Simulation summary

Q: What does rVV10 give for NbVCo2Ge2 (Pm)?
A: The calculated width of the largest electronic gap close to EF is 0.724 eV and the calculated energy of the lowest unoccupied state relative to the highest occupied state is 0.724 eV.

Q: What does GAM give for In₂CdO₄ (I4₁/amd, no. 141)?
A: The calculated width of the largest electronic gap close to EF is 1.048 eV and the calculated energy of the lowest unoccupied state relative to the highest occupied state is 1.048 eV.

Task: estimate the hybrid DFT (HSE06) result for a neutral vacant Li site (Va_Li) in CaLiSb (Pnma, no. 62) (24-site supercell).
Answer: calculated width of the largest electronic gap close to EF 1.053 eV and calculated energy of the lowest unoccupied state relative to the highest occupied state 0.000 eV

Task: estimate the hybrid DFT (HSE06) result for Ga substituting for Pb in PbZnSe2 (P63mc) (1 in 8).
Answer: calculated width of the largest electronic gap close to EF 0.823 eV, calculated energy of the lowest unoccupied state relative to the highest occupied state 0.823 eV, total spin magnetic moment of the cell 1 μB and largest local magnetic moment (spin contribution) 0.298 μB

Q: What does hybrid DFT (HSE06) give for Mg at the Sn position (Mg_Sn) in ilmenite-type SnZnO₃ (R3̄, no. 148) (1-in-8 replacement)?
A: The calculated width of the largest electronic gap close to EF is 2.679 eV, the calculated energy of the lowest unoccupied state relative to the highest occupied state is 0.283 eV, the total spin magnetic moment of the cell is 2 μB and the largest local magnetic moment (spin contribution) is 0.305 μB.
Measurements on undoped SnZnO3 (R-3) find an optical gap of 3.7 eV (at an unstated temperature, by optical absorption).

Task: estimate the DFT (r2SCAN) result for Y3RuO6 (R-3).
Answer: calculated width of the largest electronic gap close to EF 1.407 eV and calculated energy of the lowest unoccupied state relative to the highest occupied state 0.707 eV

Task: estimate the DD-PBE0 result for Sr at the Pb position (Sr_Pb) in PbNa₂I₄ (Cmmm, no. 65) (1-in-4 replacement).
Answer: calculated width of the largest electronic gap close to EF 4.348 eV and calculated energy of the lowest unoccupied state relative to the highest occupied state 4.348 eV

Task: estimate the HISS result for Sb at the Te position (Sb_Te) (6-fold site) in La₂Te₃MoO₁₂ (Pnma, no. 62) (1-in-12 replacement) (remark: doubtful).
Answer: calculated width of the largest electronic gap close to EF 2.187 eV